NpGa2Ge (space group P4/mmm) was studied in r2SCAN, where its energy of formation equals -0.43 eV/atom.
Within r²SCAN+rVV10, Ca3NPo (space group Pm-3m) is found to have an energy of formation of -1.15 eV/atom.
Within r²SCAN+rVV10, defect pyrochlore TaTlO3 is found to have an energy of formation of -2.51 eV/atom.
TiTb2N2S2 (space group Cmce, no. 64) was studied in r2SCAN, where its energy of formation equals -2.10 eV/atom.
Within r²SCAN+U, potassium dichromate (space group C2/c, no. 15) is found to have an energy of formation of -1.94 eV/atom. Experiment gives K2Cr2O7 (P-1) a formation enthalpy of -2033 kJ/mol (298 K).
Within r2SCAN, PbFCl-type europium oxychloride is found to have an energy of formation of -2.89 eV/atom. As measured, EuOCl (P4/nmm) has a formation enthalpy of -903.4 kJ/mol, or -3.121 eV/atom (solution calorimetry in 1.000 N HCl).
BaSbO2Cl (space group P4/nmm, no. 129) was studied in r²SCAN+rVV10, where its energy of formation equals -2.22 eV/atom.
Within r2SCAN, CaPd6Pb (space group P4/mmm) is found to have an energy of formation of -0.42 eV/atom.
Within rev-vdW-DF2, Zr2CBr2 (space group P-3m1, no. 164) is found to have an energy of formation of -1.34 eV/atom.
Within r2SCAN, RhMgSb (space group F-43m, no. 216) is found to have an energy of formation of -0.57 eV/atom.
Within r²SCAN+rVV10, CaCs2Te2 (space group P-3m1, no. 164) is found to have an energy of formation of -1.32 eV/atom.
RuKAs (space group P4/nmm, no. 129) was studied in r²SCAN+rVV10, where its energy of formation equals -0.45 eV/atom.
SrAl2S4 (space group I422) was studied in r2SCAN, where its energy of formation equals -1.68 eV/atom.
UAl2Si2 (space group P-3m1) was studied in r2SCAN, where its energy of formation equals -0.23 eV/atom.
AlInTeO6 (space group P312, no. 149) was studied in r2SCAN, where its energy of formation equals -1.97 eV/atom.
Rh2CaSi2 (space group I4/mmm, no. 139) was studied in r2SCAN, where its energy of formation equals -1.05 eV/atom.
Within r2SCAN, BaPtP (space group P213) is found to have an energy of formation of -1.26 eV/atom.
Within r2SCAN, orthorhombic NiTiSi (space group Pnma, no. 62) is found to have an energy of formation of -0.87 eV/atom.
Within r²SCAN+rVV10, Hf2N2Po (space group Immm, no. 71) is found to have an energy of formation of -1.54 eV/atom.
Mo2ZrPbS6 (space group P63/m, no. 176) was studied in r2SCAN, where its energy of formation equals -1.10 eV/atom.
Within r2SCAN, Rb2SiF6 (space group P-3m1) is found to have an energy of formation of -3.41 eV/atom. Experiment gives Rb2SiF6 (Fm-3m) a formation enthalpy of -2838 kJ/mol (single crystal, 298 K).
Within r2SCAN, Al2MgLa2S7 (space group P-421m, no. 113) is found to have an energy of formation of -1.84 eV/atom.
Within r2SCAN, Pd2Dy5Sb (space group I4/mcm, no. 140) is found to have an energy of formation of -0.86 eV/atom.
Within r2SCAN, Ba2ScO5B (space group Ima2, no. 46) is found to have an energy of formation of -3.21 eV/atom.
Sr3H4(BH4)2 (space group C2/c) was studied in r2SCAN, where its energy of formation equals -0.51 eV/atom.
Sc2RbCsO4 (space group Pmma, no. 51) was studied in r²SCAN+rVV10, where its energy of formation equals -2.95 eV/atom.
YCsPo2 (space group R-3m, no. 166) was studied in r²SCAN+rVV10, where its energy of formation equals -1.40 eV/atom.
Within r2SCAN, L12 Pd3La (space group Pm-3m, no. 221) is found to have an energy of formation of -0.82 eV/atom.
NbZrTe4 (space group C2/m, no. 12) was studied in r²SCAN+rVV10, where its energy of formation equals -0.76 eV/atom.
NiMgLa (space group P-62m, no. 189) was studied in r2SCAN, where its energy of formation equals -0.22 eV/atom.
Ba3Ag4S5 (space group P63/mmc) was studied in r²SCAN+rVV10, where its energy of formation equals -1.27 eV/atom.
Within r²SCAN+rVV10, Th3Co3Sb4 (space group I-43d) is found to have an energy of formation of -0.72 eV/atom.